YScN2 in C2/m by TPSS (remark: doubtful: so small a gap may close between the k-points) => theoretical electronic band gap 0.1 eV
niobium(IV) selenide, 2D form, ε_biax = +2.4% in plane by DFT (r2SCAN) (remark: without LO-TO splitting) => top zone-centre optical mode 275 1/cm
In2ClBr in R-3m by PET-OMat-S (machine-learned potential) => compression modulus 17 GPa
Pd2SeTe in P-6m2, under biaxial strain of -1% in the (11-20) plane by DFT (PBE) => perpendicular strain ε_⊥ along the (11-20) normal 1.513 %
Ge2SbGaTe5 in P3m1 by DFT (r2SCAN) (remark: doubtful: it includes the strain energy of another functional's geometry) => enthalpy of formation -0.1 eV per atom
NbTaNa2O6 in Fm-3m by DFT (PBE) => electron effective mass 0.41 mₑ
W4S5Se3 in Pm, under biaxial strain of -1% in the (001) plane by GFN1-xTB (tight binding) => volume 17 Å³/atom
Cu3Au-type PtCu3 by DFT (r2SCAN) => volume 13 Å³/atom
ScLuSi2O7 in C2, under biaxial strain of -1.6% in the (010) plane by DFT (PBEsol) => a 6.489 Å, unit cell dimension b 8.772 Å, lattice constant c 4.627 Å, density 5.005 g cm⁻³, average distance from each atom to its closest neighbor 1.720 Å, distance from silicon to the closest atom in its first coordination shell 1.621 Å
CoFeSb4 in P2/m by DFT (PBEsol) => total density of states (TDOS) at E_F 0.430 states/eV per atom, spin polarization P close to the Fermi level 13.08 %, largest local magnetic moment (spin contribution) 0.578 μ_B
wolframite-type magnesium wolframate in P2/c, under biaxial strain of -2% in the (010) plane by HSE06@PBE => theoretical lowest direct bandgap 5.136 eV [experiment: unstrained MgWO4 (wolframite, monoclinic, P2/c): band gap 4.06 eV]
orthorhombic tridymite (silicon(IV) oxide) in C2221, [001] axis strained uniaxially by -1% by MACE-MPA-0 (machine-learned potential) => E_strain 0.304 meV atom⁻¹, σ (uniaxial, tension positive) -0.635 GPa
B20 nickel monosilicide by DFT (r2SCAN) => compression modulus 202 GPa [experiment: bulk modulus 161 GPa (powder, diamond anvil cell XRD at room temperature)]
ZnCd3S4 in Cm, [100] axis strained uniaxially by +2.4% by DFT (PBEsol) => theoretical lowest direct bandgap 1.120 eV
MoCoS2Se2, 2D form by hybrid DFT (HSE06) => largest local magnetic moment (spin contribution) 1.756 μ_B
lithium calcium germanate in I-42m, under biaxial strain of -1.5% in the (001) plane by r²SCAN+rVV10 => electron effective mass 0.49 mₑ